Simulation summary

Calculations on Tl5BiO4 (P1) (no spin) with DFT (r2SCAN) yield a formation energy from the elements of -0.8 eV atom⁻¹.

With r2SCAN+rVV10, we obtain for Hg2AgAsS4 (Cm) a crystal density of 6.30 g/cm³ and an E_coh of 2.67 eV atom⁻¹.

With rev-vdW-DF2, we obtain for MgNaSb (P4/nmm) a crystal density of 3.43 g/cm³ and a decomposition energy ΔEd (compound minus competing phases) of -110 meV per atom.

Calculations on MgNi3 (Pm-3m) with DFT (r2SCAN) yield a maximum local moment m_max of 0.54 μ_B, a μ0M of 0.35 T, a magnitude of the spin polarization at the Fermi level of 69 % and an energy of the lowest non-ferromagnetic order relative to the ferromagnetic state of 53 meV per magnetic atom.

Calculations on Co5Fe4Ti (P4/m) with DFT (r2SCAN) yield a maximum local moment m_max of 3.12 μ_B, a μ0M of 1.99 T, a magnitude of the spin polarization at the Fermi level of 13 % and an energy of the lowest non-ferromagnetic order relative to the ferromagnetic state of 215 meV per magnetic atom.

Calculations on TeSe2 (P2) with r2SCAN+D3 yield a formation energy from the elements of 0.0 eV atom⁻¹.

With r2SCAN+rVV10, we obtain for rock-salt tin monosulfide a crystal density of 5.19 g/cm³, an E_coh of 3.70 eV atom⁻¹ and an electronic density of states at the Fermi level N(EF) of 0.01 per eV per atom. In experiments on SnS (Pnma), the density is 5.08 g/cm³ (288 to 298 K) and the cohesive energy is 682 kJ/mol (heats of formation).

Calculations on K4H2Se (R-3m) with r2SCAN+rVV10 yield a crystal density of 1.70 g/cm³, a decomposition energy ΔEd (compound minus competing phases) of 71 meV per atom and an E_coh of 2.24 eV atom⁻¹.

Calculations on Hg3Cl2 (Pa-3) with r2SCAN+rVV10 yield a volume per atom of 34 A^3/atom.

With DFT (r2SCAN), we obtain for La2AuN2Br (Cmmm) a calculated VBM–CBM gap of 0.0 eV.

Calculations on Na2W2Mo2O13 (Fmm2) with DFT (r2SCAN) yield a volume per atom of 13 A^3/atom.

Calculations on Ca4LiAs2Te (I4/mcm) with DFT (PBE) yield a crystal density of 3.33 g/cm³, a decomposition energy ΔEd (compound minus competing phases) of 125 meV per atom, an E_coh of 3.26 eV atom⁻¹ and an electronic density of states at the Fermi level N(EF) of 0.08 per eV per atom.

With DFT (r2SCAN), we obtain for RbLuS2 (P63/mmc) a G of 31 GPa and an E-modulus of 77 GPa.

Calculations on FeMn2O6 (P42/mnm) with r2SCAN+U yield a formation energy from the elements of -1.6 eV atom⁻¹.

Calculations on Ba7O4I6 (Cm) with r2SCAN+rVV10 yield a net spin moment of 0.0 μB/atom.

Calculations on Ga2P3H3 (Cc) with DFT (r2SCAN) yield a formation energy from the elements of -0.2 eV atom⁻¹.

Calculations on UBaS3 (Pnma) with r2SCAN+rVV10 yield a calculated direct band gap of 0.48 eV.

Calculations on AuCsO (Cmcm) with hybrid DFT (HSE06) yield a calculated direct band gap of 2.71 eV.

With DFT (r2SCAN), we obtain for MnCoLi2S4 (I-4) a crystal density of 2.73 g/cm³, a decomposition energy ΔEd (compound minus competing phases) of 125 meV per atom, an E_coh of 3.77 eV atom⁻¹ and an electronic density of states at the Fermi level N(EF) of 0.35 per eV per atom.

Calculations on SnO2 (C2/m) with hybrid DFT (HSE06) yield a volume per atom of 14 A^3/atom. Experimentally, SnO2 (P42/mnm) has a volume of 11.92 Å³/atom (diffraction).

Calculations on Sr2LuPaO6 (P21/c) with DFT (r2SCAN) yield a formation energy from the elements of -3.6 eV atom⁻¹.

Calculations on Pb3CdZr5 (P63/mcm) with DFT (r2SCAN) yield a volume per atom of 23 A^3/atom.

Calculations on RhMnKS3 (R-3m) with DFT (r2SCAN) yield an E(trial's own order) − E(lowest order found, collinear or not) of 19.4 meV per magnetic atom, a frozen-geometry noncollinear (NCL) energy gain of 20.3 meV per magnetic atom, a ∠(Si, Sj) for the closest spins that are neither parallel nor antiparallel of 120 degrees, an E(lowest collinear) − E(noncollinear) of 18.4 meV per magnetic atom, a stabilisation energy of non-coplanar magnetic order with respect to the lowest-energy planar or collinear order of 0.0 meV per magnetic atom and an energy of the FM state above the lowest magnetic order (collinear or noncollinear) of 180 meV per magnetic atom.

With DFT (r2SCAN), we obtain for Ti2Na2Sb2O (I4/mmm) a maximum local moment m_max of 0.57 μ_B, a μ0M of 0.00 T, a magnitude of the spin polarization at the Fermi level of 0.0 % and an energy of the lowest non-ferromagnetic order relative to the ferromagnetic state of -28 meV per magnetic atom.

Calculations on EuNa2S2 (P-3m1) with r2SCAN+rVV10 yield a volume per atom of 24 A^3/atom.

Calculations on ScP2 (P21/c) (compare: mixture) with LDA against the same mixture yield a formation energy with respect to competing phases (LDA) of -1 meV per atom.

Calculations on Pt2Al3 (P-3m1) with DFT (PBE) yield a volume per atom of 16 A^3/atom.

Calculations on VCu2TlO4 (P-421c) with DFT (r2SCAN) yield a net spin moment of 0.0 μB/atom.

With r2SCAN+U+rVV10, we obtain for gamma-WFe2O6 a maximum local moment m_max of 3.95 μ_B, a μ0M of 0.00 T and an energy of the lowest non-ferromagnetic order relative to the ferromagnetic state of -101 meV per magnetic atom.

Calculations on Hf2Cd3O7 (Cmc21) with hybrid DFT (HSE06) yield a volume per atom of 13 A^3/atom.

Calculations on lithium gallium selenide (P41212) with hybrid DFT (HSE06) yield a calculated VBM–CBM gap of 3.1 eV. Experiment gives LiGaSe2 (Pna21) a band gap of 3.65 eV (single crystal, 298 K).

With r2SCAN+U, we obtain for Fe2Li5Si2O9 (P-1) a volume per atom of 8 A^3/atom.